Calculated properties

* YTiF6 (Fm-3m), +0.5% biaxial strain in the (110) plane: r²SCAN (remark: doubtful: the run may have ended in a false, metastable or unconverged electronic or spin state) theoretical band gap 0.00 eV
* SbScTe₃ (Cmc2₁, no. 36): GW (G0W0 from HSE06) theoretical band gap 1.30 eV
* rosiaite-type NiO₆Sb₂ (P-31m, no. 162), pressurized to 4.5 GPa: HSE theoretical band gap 3.50 eV; vs experiment: NiO6Sb2 (tetragonal trirutile, P42/mnm): band gap = 3.2 eV (powder, nanostructure, UV-vis absorption)
* KCN (Pmmn): DD-r2SCANH theoretical band gap 10.05 eV
* AlLiS₂ (I-42d, no. 122): r²SCAN theoretical band gap 4.04 eV
* Y6Au4AlGa (Fmmm): HSE theoretical band gap 0.00 eV
* Ag₂NbO₄Tl (I-42m, no. 121): HSE theoretical band gap 3.44 eV
* O₄TiZr (P2/c, no. 13): HSE theoretical band gap 4.66 eV; vs experiment: O4TiZr (alloy, Pbcn): band gap = 3.65 eV (diffuse reflectance at room temperature)